With PET-OMat-S (machine-learned potential), we obtain for Mo2NbW in No. 40 a V/N of 16.8 Å^3/atom.
With r²SCAN, we obtain for N2W in No. 187 (-1.2% equibiaxial strain in (10-10)) a V/N of 9.4 Å^3/atom. Experimentally, unstrained N2W (R-3m) has a volume of 13.18 Å³/atom (diffraction).
With HISS+SOC, we obtain for Au2LaZn2 in No. 139 (uniaxially strained by +1.5% along [001]) a V/N of 21.0 Å^3/atom.
With BLYP, we obtain for Cd3Hg2Se5 in I-4m2 (+2% uniaxial strain along [100]) a V/N of 32.6 Å^3/atom.
Calculations on GeSbTe3 in R3m (-2.4% uniaxial strain along [1-100]) with rVV10 yield a V/N of 31.7 Å^3/atom.
With HSE, we obtain for C4HfSn2Ti in No. 156 a V/N of 15.2 Å^3/atom.
Calculations on Cu4InLu in No. 216 with BEEF-vdW yield a V/N of 15.9 Å^3/atom.
Calculations on WPtAg in P4/nmm with TM yield a V/N of 15.8 Å^3/atom.
Calculations on RhSn2 in No. 140 with r²SCAN yield a V/N of 19.7 Å^3/atom. In the lab, RhSn2 (I4/mcm) shows a volume of 19.37 Å³/atom (diffraction).
With GGA-PBEsol, we obtain for CrMo3Ru2 in R-3m (-1.2% biaxial strain in the (11-20) plane) a V/N of 14.2 Å^3/atom.
Calculations on MoTa3 in No. 129 with EAM (force field) yield a V/N of 17.3 Å^3/atom.
With HSE, we obtain for As2Hg in No. 33 a V/N of 27.5 Å^3/atom.
Calculations on Bi2Hf3P2Ta in No. 156 with PET-OMAD-S (machine-learned potential) yield a V/N of 20.3 Å^3/atom.
Calculations on Zn4SnSiO8 in I-4 with rigid-ion Morse (force field) yield a V/N of 12.4 Å^3/atom.
With r²SCAN, we obtain for HfMgO5Si in No. 9 (8 GPa) a V/N of 11.4 Å^3/atom.
With HSE, we obtain for AsGa2In3Sb4 in No. 160 (uniaxially strained by -0.75% along [0001]) a V/N of 31.1 Å^3/atom.
Calculations on BaPt2Zn2 in No. 139 (2 GPa) with r²SCAN yield a V/N of 20.5 Å^3/atom.
Calculations on PrScPt2Zn in F222 with PET-OMat-S (machine-learned potential) yield a V/N of 20.9 Å^3/atom.
Calculations on Cd3Se4Sn in No. 121 (uniaxially strained by +2% along [100]) with HSE yield a V/N of 31.3 Å^3/atom.
With PET-OMAD-S (machine-learned potential), we obtain for Hf3N4V in No. 25 a V/N of 10.7 Å^3/atom.
Calculations on B4P3Sb in No. 38 (uniaxially strained by +0.75% along [100]) with GGA-PBEsol yield a V/N of 13.1 Å^3/atom.
Calculations on CuGaIrPd in No. 216 (+1% equibiaxial strain in (001)) with GGA-PBEsol yield a V/N of 13.4 Å^3/atom.
Calculations on NiPt2Ti in No. 119 with PET-OMat-S (machine-learned potential) yield a V/N of 14.3 Å^3/atom.
With GAM, we obtain for AuCuLa2 in No. 123 a V/N of 27.5 Å^3/atom.
With GGA-PBEsol, we obtain for B4Co5IrSc2 in No. 65 a V/N of 10.4 Å^3/atom.
With r2SCAN+D3(BJ)-ATM, we obtain for BaCaO4Sr2 in No. 123 a V/N of 17.4 Å^3/atom.
Calculations on AlGa3Nb4Zr4 in No. 38 with r²SCAN yield a V/N of 19.0 Å^3/atom.
Calculations on CuMgNiZn in No. 216 with HSE yield a V/N of 13.4 Å^3/atom.
With GGA-PBEsol, we obtain for Be2Mg2Se3Te in R3m (-2% uniaxial strain along [1-100]) a V/N of 22.5 Å^3/atom.
With GGA-PBEsol, we obtain for V9Ti2Re in Cmmm a V/N of 13.6 Å^3/atom.
Calculations on Au3CsK2 in No. 123 with r²SCAN yield a V/N of 32.9 Å^3/atom.
Calculations on Fe4PdZr in No. 216 with MACE-MPA-0 (machine-learned potential) yield a V/N of 14.0 Å^3/atom.